At the DFT-HSE06 level, Zn3Cu in I4/mmm (on the lattice of Au3Cu) shows a lowest optical phonon at the zone centre (negative if imaginary) of 72.64 cm⁻¹.

When NaBeSb (P63/mmc) is measured, the volume is 23.10 Å³/atom (diffraction). According to PET-OMat-S+D3(BJ) (machine-learned potential), NaBeSb in P63/mmc has a volume of 22 Å³ per atom.

According to DFT-HSE06, CoCuNi2 in P2/m (remark: doubtful: the cell isn't fully relaxed) has a volume of 12 Å³ per atom.

According to DFT-r2SCAN, AlRu2Mn in R-3m has a volume of 13 Å³ per atom.

According to AM05, Ni2CoPt6Cd3 in C2/m (remark: doubtful: it includes the strain energy of another functional's geometry) has a formation energy of -0.1 eV per atom.

According to DFT-PBEsol, Ca4As2BrI in R-3m ([11-20]–[1-100] shear strain: +1.5%) has an energy relative to the unstrained cell of 0.493 meV/atom and a shear stress of 0.369 GPa.

At the Stillinger-Weber (force field) level, Cd6S2Se3Te in P3m1 shows a volume of 28 Å³ per atom.

At the DFT-HSE06 level, ZnTi2N in P63/mmc (remark: doubtful: it includes the strain energy of another functional's geometry) shows a formation energy of -1.1 eV per atom.

According to DFT-PBEsol, ZnAg5Sr in I-4m2 (remark: without LO-TO splitting) has a highest zone-center phonon of 185 cm⁻¹.

According to DFT-PBEsol, Mg2CdSc6In3 in C2/m (-1.2% biaxial strain in the (100) plane) has a density of states within about 0.4 eV of the Fermi level of 0.890 states/eV per atom, an energy relative to the unstrained cell of 1.975 meV/atom and a mean in-plane stress, positive in tension of -1.367 GPa.

According to DFT (LDA), ZrV3 in Fm-3m (on the lattice of TiV3) has a density of states within about 0.2 eV of the Fermi level of 1.643 states/eV per atom and a mean Fermi velocity of 3.586 10⁵ m/s.

According to DFT-HSE06, InSc7 in Fm-3m has a computed band gap of 0.0 eV.

According to RPA@r2SCAN, Ta3HfC2N2 in P3m1 has a formation energy of -0.7 eV per atom.

According to LAK, Al2InNP2 in Imm2 (remark: doubtful: it includes the strain energy of another functional's geometry) has a formation energy of -0.7 eV per atom.

At the r2SCAN+SOC level, ReVP2 in P-3m1 shows a volume of 14 Å³ per atom.

According to DFT-PBEsol, ZrHf3CN2 in I4mm has an elastic constant C33 of 383.9 GPa, an elastic constant C44 of 127.9 GPa, a Poisson's ratio (Hill average) of 0.272, a longitudinal speed of sound in a polycrystal of 5.718 km/s, a transverse speed of sound in a polycrystal of 3.201 km/s and an elastic Debye temperature of 446.2 K.

At the DFT-PBEsol level, NbCd2Ag in P4/mmm shows a bulk modulus of 119 GPa.

At the DFT (LDA) level, AlGa3AsSb3 in P3m1 (uniaxially strained by -1% along [11-20]) shows a volume of 26 Å³ per atom.

According to DFT-HSE06, In2S2Te in Immm has a computed band gap of 0.0 eV.

According to MS0, Hf4RhAu in P4/mmm has a formation energy of -0.6 eV per atom.

At the DFT (LDA) level, Ca3ZnN2O in P4/mmm shows an elastic constant C13 of 56.23 GPa, an elastic constant C33 of 266.7 GPa, an elastic constant C44 of 47.98 GPa, a Poisson's ratio (Hill average) of 0.248, a longitudinal speed of sound in a polycrystal of 7.240 km/s and a transverse speed of sound in a polycrystal of 4.189 km/s.

According to HISS, In4Sb3P in Cm has a computed band gap of 0.4 eV.

According to DFT-PBEsol, CaSiF6 in R-3 has a volume of 14 Å³ per atom.

According to PET-MAD-S 1.6 (machine-learned potential), Ti3C2P in P63/mmc has a lowest optical phonon at the zone centre (negative if imaginary) of 119.0 cm⁻¹.

According to r2SCAN+D3(BJ), Tl2O2ClI in Pmm2 (+3.6% (001) biaxial strain) has a lowest optical phonon at the zone centre (negative if imaginary) of 28.37 cm⁻¹.

At the HISS level, ZnCdCa2Te2Se2 in Pmm2 shows a computed smallest direct gap of 2.260 eV.

At the SCAN level, In2PdLa in Cmcm (remark: doubtful: it includes the strain energy of another functional's geometry) shows a formation energy of -0.8 eV per atom.

At the DFT-PBEsol level, CdZnMg2O4 in I-4 shows a computed smallest direct gap of 1.467 eV.

At the PET-OMat-S (machine-learned potential) level, Sn2CdBeSbAs3 in Cm shows a volume of 27 Å³ per atom.

According to r2SCAN50, Zn3Cd2S2Se3 in R3m has a computed band gap of 4.3 eV.

According to DD-r2SCANH, Al4SiGe3P4 in Cm (+2% (001) biaxial strain) has a computed band gap of 1.1 eV.

According to DFT-HSE06, SnPdLa in P63/mmc has a bulk modulus of 74 GPa.